DFT results

compound; symmetry; system; functional; result; measured
Nb5Au; P4/mmm; -; hybrid DFT (HSE06); calculated band gap 0.00 eV; -
Al6PAs5; P-4m2; under 2 GPa; DFT (r2SCAN); "lattice constant a 3.958 Å; lattice constant c 16.78 Å; density 3.584 g/cm³; mean distance to the nearest neighbour 2.419 Å; shortest distance from As to its first shell of neighbours 2.432 Å; longest distance from As to its first shell of neighbours 2.433 Å"; -
La2TaVO8; I-4m2; -; SCAN; calculated band gap 3.85 eV; -
RbLiGeF6; P312; -; DD-r2SCANH+SOC; calculated smallest direct gap 13.25 eV; -
TiTa2W3N6; P3m1; -; r2SCAN+D3(BJ); density of states within about 0.4 eV of the Fermi level 0.354 states/eV per atom; -
MnP-type WP; Pnma; +1% uniaxial strain along [100]; DFT (LDA); calculated band gap 0.00 eV; unstrained WP (Pnma): band gap 0 eV (a metal, no gap)
NaLaS2; R-3m; -; DFT-PBEsol; "lowest optical phonon at the zone centre (negative if imaginary) 112.7 cm⁻¹; mean electronic relative permittivity 5.351; long-wavelength refractive index (mean over directions) 2.313; birefringence (extraordinary less ordinary index) -0.294"; -
ScAgCuGa; F-43m; -; DFT (r2SCAN); formation energy -0.31 eV per atom; -